Computed values

DFT-r2SCAN run on Pu2C3-type Lu₂C₃ (I4̄3d, cubic) finished: volume = 12.7 Å³/atom
DFT-r2SCAN run on orthorhombic TlTaB₂O₆ (Pmn2₁, orthorhombic) finished: volume = 13.9 Å³/atom
r²SCAN+U+rVV10 run on tetragonal LaY₄CoI₈ (P4/m, tetragonal) finished: volume = 39.4 Å³/atom
DFT-r2SCAN run on tetragonal La₅Y₄Mg₁₁ (P4/mmm, tetragonal), non-spin-polarized finished: volume = 28.7 Å³/atom
r²SCAN+U run on BaNi3O6 (C2/m) finished: volume = 13.0 Å³/atom
r²SCAN+rVV10 run on Cs2Ni2I3Br3 (P63/mmc) finished: volume = 33.0 Å³/atom
DFT-PBE run on tetragonal Y₄Mn₃I (I4/mmm, tetragonal) finished: volume = 23.9 Å³/atom
DFT-r2SCAN run on monoclinic PbV₂O₆ (Cc, monoclinic), non-spin-polarized finished: volume = 13.8 Å³/atom
r²SCAN+rVV10 run on TlBr (R3m) finished: volume = 38.9 Å³/atom; vs experimental value: TlBr (Pm-3m): volume = 31.52 Å³/atom (diffraction)
DFT-PBE run on U4Rh7Sb6 (Im-3m) finished: volume = 20.3 Å³/atom
DFT-r2SCAN run on tetragonal RbCaAs (P4/nmm, tetragonal) finished: volume = 35.1 Å³/atom
r²SCAN+U run on Mg2MnO3 (I4/mmm) finished: volume = 9.9 Å³/atom